DFT results

We ran DD-r2SCANH with spin-orbit coupling on GaSiAsSe [P-3m1] and found that its theoretical energy band gap is 1.39 eV. When Co3MgNb2Sb3 [Imm2] (temperature: 600, bands: hse06, carriers: holes, doping: 19) is calculated with AMSET without the carriers' screening of phonons (r2SCAN's bands fitted to HSE06's, with spin-orbit coupling), the Seebeck coefficient calculated with AMSET at 600 K and a hole concentration of 10¹⁹ cm⁻³ is 484 μV/K, the peak thermoelectric power factor (PF) for holes calculated with AMSET at 600 K is 16.6 μW/(cm K²), the AMSET best-axis power factor S²σ at optimal hole doping at 600 K is 42.5 μW/(cm K²), the AMSET p-type PF_best/PF_worst at 600 K and the optimal doping for the best axis is 18.8 and the ZT_max (p-type, T = 600 K, κph assumed) is 0.66. When Bi2Hf4Ir3Pt2ScSn2Te [Imm2] is calculated with r2SCAN with the gap of HSE06, with independent particles, the extinction coefficient κ of the film at a wavelength of 365 nm is 2.54 and the optical constant n of the film at a wavelength of 365 nm is 4.00. When BeP4Si2Zn [I-4] is calculated with Boltzmann equation in r2SCAN, the Wigner coherence term as a fraction of the total lattice thermal conductivity at 300 K (r2SCAN, Boltzmann transport) is 0.17 %, the r2SCAN Boltzmann-transport lattice thermal conductivity anisotropy (highest/lowest direction) at 300 K is 1.08, the lowest principal lattice thermal conductivity at 300 K from the phonon Boltzmann equation with r2SCAN force constants is 37.37 W/mK, the mean phonon Γ/ω at 300 K (r2SCAN BTE) is 0.37 % and the r2SCAN direction-averaged lattice thermal conductivity κL at 300 K is 39.44 W/mK. We ran Boltzmann equation in r2SCAN on ordered BeTe0.5Se0.5 [P-4m2] and found that its Wigner coherence term as a fraction of the total lattice thermal conductivity at 300 K (r2SCAN, Boltzmann transport) is 0.00 %, its r2SCAN Boltzmann-transport lattice thermal conductivity anisotropy (highest/lowest direction) at 300 K is 1.30, its lowest principal lattice thermal conductivity at 300 K from the phonon Boltzmann equation with r2SCAN force constants is 36.98 W/mK, its mean phonon Γ/ω at 300 K (r2SCAN BTE) is 0.30 % and its r2SCAN direction-averaged lattice thermal conductivity κL at 300 K is 44.5 W/mK. When an O12Sb6W(11-20) slab [R-3] is calculated with DFT-r2SCAN, the IP is 5.88 eV. We ran r2SCAN+U on Ba3Fe3O14Si2Ta [P321] and found that its ΔEf is -2.82 eV/atom. When AlMg3N3 [R3m] is calculated with Meep, on r2SCAN with the gap of HSE06, the 193 nm extinction ratio as a wire-grid polarizer is 38.2 dB and the wire grid polarizer transmission (193 nm) is 27 %. When CuOTl [P4_1] is calculated with DFT-HSE06, the volume per atom is 21.8 Å^3/atom. When Ge3SiTe6 [R-3] is calculated with r2SCAN+rVV10, the magnetic moment per atom is 0.00 μ_B/atom. When VO2F [Pbam] is calculated with r2SCAN+U, the high-frequency relative permittivity is 3.94, the min. optical phonon freq. is 44 cm⁻¹, the highest optical phonon frequency for q → 0 including the nonanalytic term is 1123 cm⁻¹, the maximum refractive index n over all polarization directions is 2.45 and the largest principal Born effective charge of V is 8.40 e. When α-molybdenum trioxide is calculated with DFT-r2SCAN, the volume per atom is 13.0 Å^3/atom. Measurements on it find a volume of 12.68 Å³/atom (diffraction). When a BrFSn(1 2 0) slab [Pna2_1] is calculated with DFT-r2SCAN (remark: perhaps lowered by a distortion), the E_surf is 0.20 J m-2. We ran r2SCAN+rVV10 on I2NbSe2 [C2/m] and found that its volume per atom is 30.4 Å^3/atom. We ran r2SCAN+rVV10 on AsLiMg2S4Sc2 [C2/m] and found that its energy relative to competing phases is 71 meV/atom. We ran r2SCAN+rVV10 on ordered Hg0.25Zn0.75Sb2 [P2_1] and found that its energy relative to competing phases is 37 meV/atom.